DFT results

Q: What does rVV10 give for ZrTaSnSe6 [P3m1]?
A: The bulk modulus is 37 GPa.

Q: What does HISS give for Ti5Ir [Cmmm]?
A: The volume is 16 Å³ per atom.

Task: estimate the r2SCAN meta-GGA result for PbB2ZrS6 [R-3].
Answer: energy of formation -0.9 eV per atom

Q: What does PET-MAD-S 1.6 (machine-learned potential) give for Rh2CuGa [Fm-3m]?
A: The energy of formation is -0.4 eV per atom.

Task: estimate the HSE06+D3(BJ) result for zirconium(IV) telluride [R-3m] (+0.5% equibiaxial strain in (0001)).
Answer: volume 29 Å³ per atom

Q: What does MACE-MPA-0 (machine-learned potential) give for Ag2GeCdCl6 [R3]?
A: The shear modulus (Hill average) is 8.03 GPa, the Young's modulus (Hill average) is 22.45 GPa, the elastic constant C11 is 52.23 GPa, the elastic constant C12 is 34.75 GPa, the elastic constant C13 is 29.36 GPa and the elastic constant C33 is 43.08 GPa.

Task: estimate the HSE06+BSE result for LiHgBiF6 [P3] (-0.5% strain applied along the [0001] axis).
Answer: binding energy of the lowest direct exciton 1.240 eV, energy of the lowest bright exciton 4.457 eV and refractive index at 589 nm with excitons 1.928

Q: What does PET-OMat-S (machine-learned potential) give for zinc monoselenide [R3m] (+1% equibiaxial strain in (0001))?
A: The energy relative to the unstrained cell is 1.685 meV/atom and the mean in-plane stress, positive in tension is 1.145 GPa.

Task: estimate the DFT (PBEsol) result for NaIrF6 [R-3] (+3% strain applied along the [1-100] axis) (remark: without LO-TO splitting).
Answer: top optical phonon 661 cm⁻¹

Task: estimate the DFT-LDA result for Ti3Ir2NiSi3 [P-62m].
Answer: calculated band gap 0.0 eV

Q: What does PET-OMat-S (machine-learned potential) give for Ta3MoV2C6 [P4mm]?
A: The energy of formation is -0.4 eV per atom.

Task: estimate the DFT (PBEsol) result for Ba2GaNbO6 [Fm-3m].
Answer: energy of formation -2.8 eV per atom

Q: What does MS2 give for PbZnSe2 [I-42d]?
A: The calculated smallest direct gap is 1.344 eV.

Q: What does PET-MAD-S 1.6 (machine-learned potential) give for In4HgSeTe2 [P2/m] (under an applied pressure of 1 GPa)?
A: The volume is 28 Å³ per atom.

Task: estimate the WC result for MgCl2 [I-42d].
Answer: calculated band gap 5.3 eV
Experiment gives MgCl2 (R-3m) a band gap of 9.2 eV.

Q: What does HSE06 hybrid DFT give for HfAg3S4 [P-43m]?
A: The lowest optical phonon at the zone centre (negative if imaginary) is 35.74 cm⁻¹.

Task: estimate the DFT (PBEsol) result for Sr3PbO4 [Amm2] (+4.5% biaxial strain in the (100) plane, other dimensions held).
Answer: lowest optical phonon at the zone centre (negative if imaginary) -99.54 cm⁻¹, mean electronic relative permittivity 5.220 and long-wavelength refractive index (mean over directions) 2.285

Q: What does HSE06 hybrid DFT give for corundum-type divanadium trioxide [R-3c] (-3.6% equibiaxial strain in (10-10))?
A: The volume is 10 Å³ per atom.
Experiment gives unstrained V2O3 (R-3c) a volume of 9.91 Å³/atom (diffraction).

Task: estimate the AM05 result for arsenopyrite iron arsenide sulfide (under an applied pressure of 3 GPa).
Answer: calculated band gap 0.7 eV
In experiments on FeAsS (P21/c) at ambient pressure, the band gap is 0.78 eV.

Task: estimate the DFT (PBEsol) result for SiO2 [C2].
Answer: lowest optical phonon at the zone centre (negative if imaginary) 48.27 cm⁻¹, mean electronic relative permittivity 2.060 and long-wavelength refractive index (mean over directions) 1.435
In the lab, SiO2 (amorphous) shows an electronic permittivity of 2.098 (extrapolated from visible refractive index, refractive index dispersion). In the lab, SiO2 (quartz, P3121) shows a refractive index of 1.553 (at 589.3 nm, 293 K).

Task: estimate the HSE06 hybrid DFT result for LuAlSi [I41md].
Answer: calculated band gap 0.0 eV

Task: estimate the DFT (PBEsol) result for Fr2AsOCl4F [I4mm].
Answer: highest zone-centre vibration of the computed cell 830.4 cm⁻¹ and energy of mixing from Fr2AsOF5 and Fr2AsOCl5 in the I4mm structure 4.912 meV/atom

Task: estimate the SevenNet-l3i5 (machine-learned potential) result for Tl4GeBi2S [I-42m].
Answer: energy of formation 0.1 eV per atom

Q: What does EAM (force field) give for NiPtAl4 [P4/mmm]?
A: The volume is 17 Å³ per atom.

Q: What does MACE-MPA-0 (machine-learned potential) give for Ta3NbAu [Cm]?
A: The shear modulus (Hill average) is 50.07 GPa, the Young's modulus (Hill average) is 137.6 GPa, the highest zone-centre vibration of the computed cell is 150.7 cm⁻¹, the energy of mixing from Ta4Au and Nb4Au in the I4/m structure is 2.051 meV/atom, the Poisson's ratio (Hill average) is 0.374 and the longitudinal speed of sound in a polycrystal is 4.021 km/s.

Task: estimate the evGW0@r²SCAN result for TiSi2C3 [P3m1] (-1% strain applied along the [0001] axis).
Answer: calculated smallest direct gap 1.989 eV

Q: What does r2SCAN meta-GGA give for Mg2Zn4TeSSe4 [C2/m]?
A: The lowest optical phonon at the zone centre (negative if imaginary) is -91.32 cm⁻¹.

Q: What does r²SCAN+D3(BJ)-ATM give for Ca2VN3 [C2/c]?
A: The volume is 14 Å³ per atom.

Task: estimate the MVS result for LaPdNi4 [Cmmm].
Answer: net moment 0.3 μB per atom

Q: What does PET-OMAD-S (machine-learned potential) give for SiGe [P-3m1]?
A: The volume is 21 Å³ per atom.

Q: What does LDA (VWN) give for TaWSe3S [Pm]?
A: The density of states within about 0.2 eV of the Fermi level is 0.513 states/eV per atom.

Q: What does DFT (PBEsol) give for strontium fluorotitanate [R-3m] (-2.25% equibiaxial strain in (0001))?
A: The lowest optical phonon at the zone centre (negative if imaginary) is -57.47 cm⁻¹, the mean electronic relative permittivity is 2.723, the long-wavelength refractive index (mean over directions) is 1.650 and the birefringence (extraordinary less ordinary index) is 0.038.